Crystal	Space group	Case	Method	Remark	Result	observed
Cd4HgSe5	I-4m2	-	PET-MAD-S 1.6 (machine-learned potential)	-	lowest Γ-point phonon frequency excluding acoustic modes (imaginary reported as negative) 22.19 cm⁻¹	-
KNa2Cl3	Immm	+2% uniaxial strain along [100]	HSEsol	-	calculated minimum direct band gap 6.244 eV	-
Si3Ge5	Pm	-	PBEsol	-	heat of formation 0.03 eV atom⁻¹	-
La2PbSiO6	No. 87	-	PBE	-	harmonic mean of the directional hole effective masses 1.853 m0	-
rock-salt CsF	No. 225	-	GW (G0W0 from PBE)	-	calculated minimum direct band gap 8.543 eV	-
In4GaAsSb4	No. 166	-	r2SCAN	-	heat of formation -0.04 eV atom⁻¹	-
YAu4In	No. 216	-	RPBE	doubtful	density of states within about 0.2 eV of the Fermi energy 0.168 states/eV per atom	-
Y2PdInSn4	No. 123	uniaxial strain ∥ [110]: -1.5%	PBEsol	-	V/N 22.8 Å³ per atom	-
TaFeGe	No. 189	with the lattice vectors of CrFeGe	r2SCAN	-	magnetization M 0.49 μ_B/atom	-
Ge3Si5	No. 35	at 6 GPa	optB88-vdW	without LO-TO splitting	highest-frequency Γ mode without LO–TO splitting 513 cm⁻¹	-
CsRbFCl	No. 99	-	PBE	-	elastic constant C33 16.08 GPa; elastic constant C44 3.37 GPa; Hill-averaged Poisson ratio 0.313; longitudinal acoustic velocity (polycrystalline average) 2.579 km/s; polycrystalline shear wave velocity 1.345 km/s; Debye temperature Θ_D from the average sound velocity 136.2 K	-
PbAs2S2Te2	No. 166	-	LDA (VWN)	-	harmonic mean of the directional hole effective masses 0.214 m0	-
Zr2Ti2CrN5	No. 71	-	rSCAN	-	density of states within about 0.2 eV of the Fermi energy 0.341 states/eV per atom; spin polarisation near the Fermi level 4.24 %; maximum site-projected spin moment 2.862 μ_B	-
ThB6	No. 221	(001) plane strained biaxially by +1.6%	PBEsol	-	V/N 10.0 Å³ per atom	unstrained ThB6 (Pm-3m): volume = 9.80 Å³/atom (diffraction)
InAlB2Sb4	No. 8	(001)-plane biaxial strain: -3%, cell clamped out of plane	PBEsol	-	density of states within about 0.2 eV of the Fermi energy 0.149 states/eV per atom; average in-plane stress (tensile positive) -5.418 GPa	-
La3Sn2N3O4	No. 71	-	optB88-vdW	doubtful: it includes the strain energy of another functional's geometry	heat of formation -1.92 eV atom⁻¹	-
Li4SbTaO6	C2	-	MACE-MPA-0 (machine-learned potential)	-	V/N 10.9 Å³ per atom	-
HfSi5N8	No. 6	-	GFN1-xTB (tight binding)	doubtful	conduction-band effective mass 6.02 m0	-
Sr2HfTiO6	No. 225	uniaxial strain ∥ [001]: -3.6%	SevenNet-0+D3(BJ) (machine-learned potential)	-	strain-induced change in total energy 16.95 meV per atom; uniaxial stress (+ tensile, − compressive) -12.24 GPa	-
LiBe2SiGe	No. 129	-	LDA	-	V/N 13.5 Å³ per atom	-
TiPdNi2Si4	No. 6	(001) plane strained biaxially by -3%	revPBE	-	density of states within about 0.2 eV of the Fermi energy 0.527 states/eV per atom; strain-induced change in total energy 11.97 meV per atom; average in-plane stress (tensile positive) -4.544 GPa	-
Ga2AlN3	No. 156	-	GW (G0W0 from PBE)	-	calculated energy gap 3.38 eV	Ga2AlN3 (alloy, P63mc): band gap = 4.09 eV (film, photoluminescence peak)
BaCaMg4As4	No. 10	-	PBEsol	-	lowest Γ-point phonon frequency excluding acoustic modes (imaginary reported as negative) 84.65 cm⁻¹	-
AgCu2In	No. 216	-	MACE-MPA-0 (machine-learned potential)	-	V/N 16.0 Å³ per atom	-
AgAuI2	No. 156	-	PET-OMAD-S (machine-learned potential)	-	lowest Γ-point phonon frequency excluding acoustic modes (imaginary reported as negative) 16.94 cm⁻¹	-
Ge3Hf3N8	No. 174	-	HSE06@PBE	-	calculated energy gap 2.91 eV	-
Y3InN4	No. 139	-	SCAN	-	conduction-band effective mass 0.22 m0	-
NbSbCl	No. 156	-	PBE+D3(BJ)	-	heat of formation -0.55 eV atom⁻¹	-
Sc5Al3N8	No. 166	at 12 GPa	PBEsol	doubtful: the gap is so narrow that the bands may be inverted	conduction-band effective mass 0.29 m0	-
hexagonal CdTe	-	-	GW (G0W0 from PBE)	-	calculated energy gap 1.53 eV	CdTe (P63mc): band gap = 1.47 eV (film, UV-Vis absorption)
PbCdSTe	No. 123	at 2 GPa	PET-OMat-S (machine-learned potential)	-	V/N 27.7 Å³ per atom	-
ScBi2AlO6	No. 146	-	PBEsol	-	V/N 12.2 Å³ per atom	-